Simulation summary

| Compound | Space group | Case | Theory | Remark | Result | measured |
|---|---|---|---|---|---|---|
| Sn3Pb3C4Ge2 | P3m1 | - | rev-vdW-DF2 | - | D(E) averaged from about 0.4 eV below to about 0.4 eV above EF 0.276 states/eV per atom | - |
| Ni8FeMn7 | Fmmm | - | r²SCAN+rVV10 | - | D(E) averaged from about 0.4 eV below to about 0.4 eV above EF 0.505 states/eV per atom; spin polarization near the Fermi level -40.85 %; largest on-site spin moment 3.760 μ_B | - |
| Mo3TiSe4Te4 | Pm | biaxial ε∥ = +2.4%, (001) plane | rev-vdW-DF2 | - | D(E) averaged from about 0.4 eV below to about 0.4 eV above EF 0.530 states/eV per atom; strain energy Es 11.08 meV/atom; direction-averaged in-plane stress σip (positive for tension) 3.116 GPa | - |
| Zr2S2TeSe | P3m1 | - | r2SCAN meta-GGA | - | D(E) averaged from about 0.4 eV below to about 0.4 eV above EF 0.150 states/eV per atom | - |
| Mn6ScGe6 | P6/mmm | - | RPBE | - | D(E) averaged from about 0.4 eV below to about 0.4 eV above EF 0.520 states/eV per atom; spin polarization near the Fermi level 6.10 %; largest on-site spin moment 2.071 μ_B | ordered moment = 1.94 μB (for Mn, 300 K, neutron powder diffraction) |
| Os2RbO6 beta-pyrochlore | - | ε_[001] = -1.5%, uniaxial | DFT (PBE) | - | D(E) averaged from about 0.4 eV below to about 0.4 eV above EF 0.600 states/eV per atom | - |
| Al3Ta2C4 | P6_3/mmc | lattice parameters set to Zr2Al3C4 values | r2SCAN meta-GGA | - | D(E) averaged from about 0.4 eV below to about 0.4 eV above EF 0.137 states/eV per atom | - |
| TaMo2TiS8 | Pmm2 | - | GFN1-xTB (tight binding) | doubtful: it relaxed to a cell whose proportions differ from the given one's by over 8% | D(E) averaged from about 0.4 eV below to about 0.4 eV above EF 0.595 states/eV per atom | - |
| Mn | Fmmm | - | vdW-DF2 | - | D(E) averaged from about 0.4 eV below to about 0.4 eV above EF 1.589 states/eV per atom; largest on-site spin moment 1.533 μ_B | Mn (α-Mn, I-43m): ordered moment = 1.9 μB (for Mn, first of four inequivalent moments) |
| Al6Cu2Ru | Cmcm | - | DFT (PBE) | - | D(E) averaged from about 0.4 eV below to about 0.4 eV above EF 0.445 states/eV per atom | - |
| Pd2TeSeS2 | P21 | at 4 GPa | DFT (PBE) | - | D(E) averaged from about 0.4 eV below to about 0.4 eV above EF 0.550 states/eV per atom | - |
| AlB2As3 | P-6m2 | - | PBE+D3(BJ) | - | D(E) averaged from about 0.4 eV below to about 0.4 eV above EF 0.260 states/eV per atom | - |
| Ti2ZrNbO8 | Pmm2 | - | DFT (PBEsol) | doubtful | D(E) averaged from about 0.4 eV below to about 0.4 eV above EF 0.352 states/eV per atom; spin polarization near the Fermi level 51.46 % | - |
| Zn3Mn | P4/mmm | biaxial ε∥ = +0.8%, (001) plane | DFT (PBE) | - | D(E) averaged from about 0.4 eV below to about 0.4 eV above EF 0.412 states/eV per atom; largest on-site spin moment 2.735 μ_B | unstrained Zn3Mn (α): ordered moment = 2.5 μB (for Mn, neutron diffraction) |
| Ni8In3Bi | P-6m2 | at 3 GPa | DFT (PBEsol) | - | D(E) averaged from about 0.4 eV below to about 0.4 eV above EF 0.737 states/eV per atom | - |
| NbTa5C2N4 | Cm | ε_[001] = +3%, uniaxial | r2SCAN meta-GGA | - | D(E) averaged from about 0.4 eV below to about 0.4 eV above EF 0.218 states/eV per atom; strain energy Es 13.36 meV/atom; longitudinal stress in uniaxial tension (+) or compression (−) 12.30 GPa | - |